DFT results

formula & space group & case & method & remark & result & measured \\
\hline
La3 Sn1 & Pm-3m & - & DFT-LDA & - & volume 30.3 A^3/atom & volume = 33.65 Å³/atom (diffraction) \\
SnSiO4 & C2 & - & HSE06@PBE & - & calculated energy band gap 4.13 eV & - \\
h-BN & P6$_3$/mmc & -1.5% biaxial strain parallel to (0001) & GFN1-xTB (tight binding) & - & total energy per atom referenced to zero strain 14.62 meV/atom; average in-plane stress (σ$_{xx}$ + σ$_{yy}$)/2 (tensile > 0) -17.58 GPa & - \\
C2 Ge2 Si3 Ta1 & Cmm2 & - & GGA-PBE & - & volume 15.9 A^3/atom & - \\
Ge1 Si3 & R3m & +2% biaxial strain parallel to (0001) & HSE03 & - & calculated energy band gap 0.83 eV & - \\
Al2 Ca1 O6 Sr1 & P4/mmm & +1.5% strain along [001], no Poisson relaxation & LDA (VWN) & - & DOS within ~0.2 eV of E$_F$ 0.648 states/eV per atom & - \\
Au1 Ba2 F8 Ga1 & P4mm & - & PBE+D3(BJ) & - & volume 16.4 A^3/atom & - \\
TaW2Mo2 & I4/mmm & - & r²SCAN & doubtful: it includes the strain energy of another functional's geometry & enthalpy of formation -0.07 eV per atom & - \\
Ge2 N8 Si3 Sn1 & Pm & +2.4% biaxial strain parallel to (001) & HSE06@PBE & - & calculated energy band gap 3.76 eV & - \\
Cu1 Ni1 Ti1 W1 & P4mm & - & DFT-LDA & - & DOS within ~0.2 eV of E$_F$ 0.746 states/eV per atom; average v$_F$ 2.605 10⁵ m/s & - \\
Bi2 Cd1 Ti1 & R3m & cell parameters taken from CdTiSb$_2$ & HSE & - & calculated energy band gap 0.33 eV & - \\
La1 Mg2 Ni9 & R-3m & - & r2SCAN+rVV10 & doubtful & magnetization M 0.26 μB/atom & - \\